Calculated properties

At the PET-OMat-S (machine-learned potential) level, tetragonal LaPtGeN [P4/nmm] shows a heat of formation of -0.97 eV/atom.

According to DFT (PBEsol), monoclinic K$_2$ThCu$_2$S$_4$ [C2/m] (at 6 GPa) has a volume per atom of 20.1 Å3/atom.

At the DFT (PBEsol) level, rhombohedral NaLa$_2$TaS$_6$ [R3] shows a heat of formation of -1.58 eV/atom.

According to r2SCAN meta-GGA, tetragonal AgCu$_5$ [P4/mmm] (at 5 GPa) has a length of lattice vector a of 2.644 angstrom, a c lattice constant of 10.36 angstrom, a ρ$_{calc}$ of 9.761 g/cc, a ⟨d$_{NN}$⟩ of 2.499 angstrom, a shortest Cu–neighbor distance in the first coordination shell of 2.469 angstrom and a longest Cu bond length in the first coordination shell of 2.702 angstrom.

At the PET-OMat-S (machine-learned potential) level, rhombohedral TiV$_2$MoO$_6$ [R3] ((11$\bar{2}$0) plane strained biaxially by -1.2%) shows a ΔE vs. the undeformed cell of 4.382 meV atom⁻¹ and a mean biaxial stress (tension positive) of -3.771 GPa.

According to HSE06 hybrid DFT, Hf2MoSiC4 [P3m1] (+1.5% uniaxial strain along [1-100]) has a calculated E$_g$ of 0.00 eV.

According to DFT (PBEsol), Li2PtH6 [Fm-3m] (+1.2% biaxial strain in the (001) plane) has a calculated lowest direct band-gap energy E$_{dir}$ of 4.255 eV.

Experiment gives unstrained Bi2Se3 (tetradymite, R-3m) a band gap of 0.27 eV (298 K). At the r2SCANh+SOC level, monoclinic Bi$_2$Se$_3$ (bismuth selenide) [P2$_1$/m] ((100) plane strained biaxially by -1.5%) shows a calculated lowest direct band-gap energy E$_{dir}$ of 1.090 eV, a ΔE vs. the undeformed cell of 2.666 meV atom⁻¹ and a mean biaxial stress (tension positive) of -0.895 GPa.

According to DFT (PBEsol), cubic ZrRuAl$_2$ [F$\bar{4}$3m] has a compression modulus of 159 GPa.

At the SevenNet-0 (machine-learned potential) level, hexagonal BaTiAs$_2$ [P6$_3$/mmc] ((0001) plane strained biaxially by +1.2%) shows a volume per atom of 26.0 Å3/atom.

According to DFT (PBEsol), tetragonal VNbRh$_6$ [P4/mmm] has a volume per atom of 13.7 Å3/atom.

According to DFT (PBEsol), tetragonal Ga$_2$Al$_2$B$_3$Sb$_7$ [I$\bar{4}$m2] has an elastic tensor component C$_{44}$ of 47.55 GPa, a ν$_H$ of 0.258, an empirical-model Hv of 5.956 GPa, an isotropic aggregate V$_P$ of 4.738 km s⁻¹, a shear sound speed (polycrystalline) of 2.708 km s⁻¹ and a Debye temperature Θ$_D$ from the average sound velocity of 311.5 K.

According to MACE-MPA-0 (machine-learned potential), tetragonal EuVNiAs$_2$ [I$\bar{4}$m2] (remark: doubtful: it relaxed to a cell whose proportions differ from the given one's by over 8%; without LO-TO splitting) has an ω$_{max}$(Γ) of 278 cm⁻¹.

At the DFT (PBEsol) level, rhombohedral ordered Mg$_{0.2}$Hg$_{0.2}$Zn$_{0.6}$Te [R3m] shows a lowest optical phonon frequency at Γ (imaginary shown as negative) of 20.30 cm⁻¹.

According to HSE06 hybrid DFT, orthorhombic BaAg$_2$SiSe$_4$ [I222] has a volume per atom of 26.6 Å3/atom.

According to HSE06 hybrid DFT, orthorhombic Zn$_3$Te$_2$Se [Immm] has an electronic density of states near the Fermi level (within about 0.2 eV) of 0.210 states/eV per atom.

In the lab, CdTe (F-43m) shows a highest zone-centre phonon of 141 cm⁻¹ (Raman scattering). According to Stillinger-Weber (force field), cinnabar-type CdTe [P3121] (remark: without LO-TO splitting) has an ω$_{max}$(Γ) of 173 cm⁻¹.

At the PET-OMat-S (machine-learned potential) level, La3TeS2 [P-3m1] (remark: without LO-TO splitting) shows an ω$_{max}$(Γ) of 249 cm⁻¹.

According to r2SCAN+D3(BJ), monoclinic ordered Ta$_{0.5}$Nb$_{0.5}$PtS$_3$Se [Cm] ((001) plane strained biaxially by -3%) has an electronic density of states near the Fermi level (within about 0.4 eV) of 0.349 states/eV per atom, a ΔE vs. the undeformed cell of 12.42 meV atom⁻¹ and a mean biaxial stress (tension positive) of -3.652 GPa.

When unstrained HfPtSi (Pnma) is measured, the volume is 15.91 Å³/atom (diffraction). According to DFT-LDA, cubic HfPtSi [F$\bar{4}$3m] (-2% [001] uniaxial strain) has a volume per atom of 17.9 Å3/atom.

According to MACE-MPA-0 (machine-learned potential), monoclinic Sr$_2$ZnO$_2$Br$_2$ [C2/m] (remark: without LO-TO splitting) has an ω$_{max}$(Γ) of 659 cm⁻¹.

At the WC level, rhombohedral CdHfN$_2$ [R$\bar{3}$m] ((0001) plane strained biaxially by +0.8%) shows a calculated E$_g$ of 1.57 eV.

At the HSE06 hybrid DFT level, monoclinic ordered Cs$_{0.5}$K$_{0.5}$AgO$_2$ [C2] shows a calculated E$_g$ of 2.94 eV.

At the r2SCAN meta-GGA level, monoclinic NiAgO$_2$ [P2/m] shows a calculated E$_g$ of 0.00 eV.

According to MN15-L, tetragonal Ga$_2$AlP$_2$As [I$\bar{4}$m2] has a m$_h$* (harmonic average over directions) of 0.286 m₀.

According to r2SCAN0, monoclinic ordered AlP$_{0.25}$As$_{0.75}$ [Pm] has a calculated lowest direct band-gap energy E$_{dir}$ of 3.302 eV.

According to r2SCAN meta-GGA, LiAgB2O4 [I-4] has an electron band mass of 0.55 m₀.

According to r2SCAN meta-GGA, Ti2AlSiGe [Imm2] (on the lattice of Hf2AlSiGe) has a ⟨d$_{NN}$⟩ of 2.583 angstrom and a mean bond length between the Ti site and its 8 nearest neighbours of 2.839 angstrom.

At the SOGGA11 level, tetragonal Al$_4$AuCu [I422] shows a volume per atom of 16.7 Å3/atom.

According to PET-MAD-S 1.6 (machine-learned potential), tetragonal Au$_2$AgZn [P4mm] (remark: doubtful: it relaxed to a cell whose proportions differ from the given one's by over 8%) has an elastic tensor component C$_{44}$ of 38.78 GPa, a ν$_H$ of 0.406, an isotropic aggregate V$_P$ of 3.025 km s⁻¹, a shear sound speed (polycrystalline) of 1.202 km s⁻¹ and a Debye temperature Θ$_D$ from the average sound velocity of 158.9 K.

According to HSE06 hybrid DFT, monoclinic ordered Cd$_{0.25}$Zn$_{0.75}$Se$_{0.5}$Te$_{0.5}$ [Cm] ((001) plane strained biaxially by +2.4%) has a lowest optical phonon frequency at Γ (imaginary shown as negative) of 42.90 cm⁻¹.

According to HSE06 hybrid DFT, tetragonal CuPd$_2$ [I4/mmm] has a calculated E$_g$ of 0.00 eV.